Q: What does r2SCAN give for GaCoLa (C2/m)?
A: The volume is 20.0 Å³ per atom.

Q: What does r2SCAN give for CuRu₃K₂P₄ (P4̄m2)?
A: The volume is 20.2 Å³ per atom.

Task: estimate the r²SCAN+rVV10 result for Au₁₁Be₆AgO₂₄ (Cm).
Answer: volume 12.2 Å³ per atom

Task: estimate the r²SCAN+rVV10 result for Na₂O₂ (P6̄2m).
Answer: volume 12.0 Å³ per atom
Experimentally, it has a volume of 12.48 Å³/atom (diffraction).

Task: estimate the r2SCAN result for Sn₃SiO₁₂P₂ (P2₁2₁2₁).
Answer: volume 13.9 Å³ per atom

Task: estimate the r2SCAN result for GaPrO₃ (Pnma).
Answer: volume 11.7 Å³ per atom

Q: What does r2SCAN give for AcSb₂ (P4/nmm) (no spin)?
A: The volume is 33.9 Å³ per atom.

Q: What does r2SCAN give for Ti₆Hf₂ScN₁₁ (C2/m)?
A: The volume is 10.3 Å³ per atom.

Q: What does r2SCAN give for ScHfN2 (P4/nmm)?
A: The volume is 11.5 Å³ per atom.

Q: What does r²SCAN+rVV10 give for CdS (P6₃/mmc)?
A: The volume is 20.2 Å³ per atom.
In experiments on CdS (F-43m), the volume is 24.81 Å³/atom (diffraction).

Task: estimate the r²SCAN+U result for MnHgTe₃O₁₂ (P2₁/c).
Answer: volume 13.8 Å³ per atom

Q: What does r²SCAN+rVV10 give for MgF₂ (P2/m)?
A: The volume is 11.2 Å³ per atom.
Experiment gives MgF2 (P42/mnm) a volume of 10.88 Å³/atom (diffraction).

Q: What does r2SCAN give for Zr3CuBe5 (P-62m)?
A: The volume is 14.0 Å³ per atom.

Q: What does r²SCAN+rVV10 give for AgCl (Cmcm)?
A: The volume is 23.5 Å³ per atom.
In the lab, AgCl (Fm-3m) shows a volume of 21.33 Å³/atom (diffraction).

Task: estimate the HSE06 result for Al₃FeO₆ (R3).
Answer: volume 8.9 Å³ per atom

Task: estimate the r2SCAN result for Hf₈B₄O₃ (R3̄m).
Answer: volume 13.8 Å³ per atom